DFT results

formula, symmetry, case, theory, result, experiment
Nb5Mo, "C2/m, #12", -, r²SCAN+rVV10, compression modulus 190 GPa, -
orthorhombic gadolinium scandate, -, -, r2SCAN, V/N 12 Å3/atom, volume = 12.47 Å³/atom (diffraction)
ZnCr2O4, Fd-3m, neutral O vacancy, r2SCAN, ΔM_tot per vacancy 0.00 μ_B, -
KSbO3, R-3, -, r2SCAN, V/N 15 Å3/atom, volume = 15.11 Å³/atom (diffraction)
La2Ni4ZnSi3, "P4mm, #99", -, r2SCAN, rigidity modulus 46 GPa; Young's modulus E 121 GPa, -
Pd6Ag5Sn, P2/m, (12-2) surface, RPBE, surface energy σ 0.9 J/m^2, -
Ta4CoC2, "P-3m1, #164", -, r2SCAN, D_calc 14.07 g/cm^3; decomposition energy (negative if stable) 165 meV/atom; energy of cohesion 7.83 eV per atom; density of states at the Fermi energy 0.34 per eV per atom, -
Ga7Te10, "R32, #155", -, r²SCAN+rVV10, compression modulus 25 GPa, -